Computed values

| Crystal | Symmetry | Functional | Remark | Result | measured |
|---|---|---|---|---|---|
| Ni2PAsS2 | P21 | DFT (PBEsol) | doubtful: it includes the strain energy of another functional's geometry | formation energy per atom -0.44 eV per atom | - |
| CdIn$_2$S$_4$ (cadmium indium sulfide) | Fd$\bar{3}$m, no. 227 | DFT (PBEsol) | - | average volume per atom 22.7 A^3/atom | volume 22.48 Å³/atom (diffraction) |
| GaVC2 | R3m | DFT (PBEsol) | - | mass density 4.961 g/cm^3; average nearest-neighbor distance ⟨d$_{NN}$⟩ 1.906 Å; cell length a 3.288 Å | - |
| La$_2$SnN$_2$S$_2$ | P$\bar{6}$m2, no. 187 | LAK | doubtful: it includes the strain energy of another functional's geometry | formation energy per atom -0.99 eV per atom | - |